Calculated properties

α-quartz germanium(IV) oxide (0001) surface, film thickness 7.7 Å | r²SCAN (remark: doubtful: it includes the strain energy of another functional's geometry) | surface energy σ 0.92 J m-2
AlGa₂P₃ (P3m1), V_Al⁰ (site 1 of 2), 36-atom supercell | rSCAN (remark: doubtful: the moment doesn't fit the electron count, so bands are partly filled on this k-mesh) | theoretical widest DOS gap near the Fermi level E_F 1.067 eV | theoretical energy gap between occupied and unoccupied states 0.000 eV
YNbO4 (P2/c), (001) surface, 8.0 Å film | HSE06@PBE | theoretical band gap E_g 5.60 eV; vs measured: bulk YNbO4 (C2/c): band gap = 4.4 eV (transmittance)
ordered Ga₀.₆Al₀.₄Sb (112̄0) surface (R3m), film thickness 8.7 Å | LAK | E_vac − E_VBM 4.80 eV
ZnHgSeTe (112̄0) surface (R3m), film thickness 4.3 Å | GGA-PBEsol | surface energy σ 0.21 J m-2
VMnO₄ (001) surface (P2₁/c), film thickness 7.3 Å | GGA-PBE | net magnetization 0.67 μB per atom
ordered Sn₀.₇₅Ge₀.₂₅O₂ (Pmmm), V_Sn⁰ (site 1 of 3), pure-element reservoirs, 24-atom supercell | GGA-PBE (remark: doubtful: it includes the strain energy of another functional's geometry) | defect formation enthalpy ΔH_f 11.51 eV
C (Fd-3m) | PBE+D3(BJ) | theoretical widest DOS gap near the Fermi level E_F 4.215 eV | theoretical energy gap between occupied and unoccupied states 4.215 eV; vs measured: band gap = 5.4 eV (diamond, 0 K)
NbSeTe (P6₃mc), 2D sheet, 3 ML | SCAN (remark: doubtful) | WF 5.38 eV
cuprite red copper oxide (111) surface, film thickness 7.3 Å | GGA-PBEsol | surface energy σ 0.93 J m-2
WTaO₄ (010) surface (Cmmm), film thickness 10.6 Å | GGA-PBEsol | surface energy σ 1.57 J m-2
ordered GaP₀.₈As₀.₂ (R3m) | GGA-PBE (remark: without LO-TO splitting) | highest optical phonon frequency at Γ 368 cm⁻¹